Simulation summary

With PBE, we obtain for BiP4TaO10 (space group No. 7) an effective mass of electrons of 1.84 m₀. Measurements on PbS (Fm-3m) find a volume of 25.86 Å³/atom (120 K, diffraction). Calculations on galena (PbS) (space group No. 225) with MS2 yield a volume per atom of 26.2 Å³/atom.